- Ba₂AuAs [#166]: the RPA on formation and cohesion (on PBEsol's orbitals) cohesive energy in the random-phase approximation 3.42 eV atom⁻¹
- SnTe [Pm-3m]: the RPA on formation and cohesion (on PBEsol's orbitals) cohesive energy in the random-phase approximation 2.69 eV atom⁻¹; vs experimental value: SnTe (Fm-3m): cohesive energy = 568 kJ/mol (heats of formation)
- Li2SnN2 [P-3m1]: the RPA on formation and cohesion (on PBEsol's orbitals) cohesive energy in the random-phase approximation 3.47 eV atom⁻¹
- RbInSn [#129]: the RPA on formation and cohesion (on PBEsol's orbitals) cohesive energy in the random-phase approximation 2.33 eV atom⁻¹
- ordered Li₄Sn₀.₅Si₀.₅ [#160]: the RPA on formation and cohesion (on r²SCAN's orbitals) cohesive energy in the random-phase approximation 2.20 eV atom⁻¹
- B2 AuCd [Pm-3m]: the RPA on formation and cohesion (on PBEsol's orbitals) cohesive energy in the random-phase approximation 2.29 eV atom⁻¹, formation energy in the random phase approximation -0.22 eV atom⁻¹; vs experimental value: formation enthalpy = -37.8 kJ/mol, or -0.196 eV/atom
- RbLiMoO₄ [#9]: the RPA on formation and cohesion (on PBEsol's orbitals) cohesive energy in the random-phase approximation 4.80 eV atom⁻¹, formation energy in the random phase approximation -2.19 eV atom⁻¹
- LiSrAs [#62]: the RPA on formation and cohesion (on PBEsol's orbitals) cohesive energy in the random-phase approximation 3.09 eV atom⁻¹